r2SCAN+rVV10 predicts that Br6 Pu1 Rb1 Y1 (No. 163) has a cell volume per atom of 38.2 Å³ per atom.
r2SCAN meta-GGA predicts that ScZrPd (Cmcm) has a cell volume per atom of 19.5 Å³ per atom.
r2SCAN meta-GGA gives CaInSn (P2<sub>1</sub>/c) a cell volume per atom of 29.1 Å³ per atom.
r2SCAN meta-GGA predicts that Ca<sub>2</sub>Ir<sub>2</sub>GaSn<sub>3</sub> (Cm) has a cell volume per atom of 21.5 Å³ per atom.
r2SCAN meta-GGA gives Sc<sub>2</sub>RhPd (Fm-3m) a cell volume per atom of 17.2 Å³ per atom.
r2SCAN meta-GGA gives NiAgAu (P4/nmm) a cell volume per atom of 15.1 Å³ per atom.
r2SCAN meta-GGA predicts that Ni<sub>10</sub>GeB<sub>3</sub> (Fm-3m) has a cell volume per atom of 9.8 Å³ per atom.
r2SCAN+rVV10 gives BaSnOTe (Pnma) a cell volume per atom of 27.9 Å³ per atom.
r2SCAN meta-GGA gives La4Pd3Au (Pmm2) a cell volume per atom of 26.2 Å³ per atom.
r2SCAN+U+rVV10 predicts that CsMgMn2Cl8 (P-3) has a cell volume per atom of 26.1 Å³ per atom.
r2SCAN meta-GGA predicts that K<sub>2</sub>TeO<sub>4</sub> (Fddd) has a cell volume per atom of 20.0 Å³ per atom. In the lab, K2TeO4 (Pnma) shows a volume of 18.52 Å³/atom (diffraction).
r2SCAN meta-GGA predicts that HfTa<sub>4</sub>Mo<sub>5</sub> (P4/mmm) has a cell volume per atom of 16.9 Å³ per atom.
r2SCAN meta-GGA gives Sc<sub>2</sub>RuGa<sub>2</sub> (C2/m) a cell volume per atom of 18.1 Å³ per atom.
r2SCAN meta-GGA gives LaSc<sub>3</sub>Pt<sub>2</sub> (Pmc2<sub>1</sub>) a cell volume per atom of 22.4 Å³ per atom.
r2SCAN meta-GGA predicts that Sc<sub>3</sub>Au<sub>4</sub>Zn<sub>2</sub>In<sub>2</sub> (P-3m1) has a cell volume per atom of 19.9 Å³ per atom.
r2SCAN meta-GGA predicts that Li<sub>4</sub>LaCu<sub>3</sub>F<sub>12</sub> (Im-3) has a cell volume per atom of 10.3 Å³ per atom.
r2SCAN meta-GGA gives ZrPt6Zn5 (Cmmm) a cell volume per atom of 14.9 Å³ per atom.
r2SCAN meta-GGA predicts that orthorhombic perovskite SmRhO<sub>3</sub> has a cell volume per atom of 11.9 Å³ per atom. As measured, it has a volume of 11.81 Å³/atom (294 K, diffraction).
r2SCAN meta-GGA gives Ag<sub>6</sub>Zn<sub>6</sub>Ga (P6/mmm) a cell volume per atom of 16.2 Å³ per atom.
r2SCAN+rVV10 predicts that TaNiSe<sub>5</sub> (Cmcm) has a cell volume per atom of 21.4 Å³ per atom.
r2SCAN meta-GGA gives LiYGe2O6 (C2/c) a cell volume per atom of 12.9 Å³ per atom.
r2SCAN meta-GGA predicts that Tb<sub>4</sub>RhCd (F-43m) has a cell volume per atom of 26.1 Å³ per atom.
r2SCAN meta-GGA predicts that SrCa3Si2 (Pmc21) has a cell volume per atom of 29.0 Å³ per atom.
r2SCAN meta-GGA predicts that La<sub>2</sub>Zn<sub>2</sub>Sn (Cmmm) has a cell volume per atom of 25.7 Å³ per atom.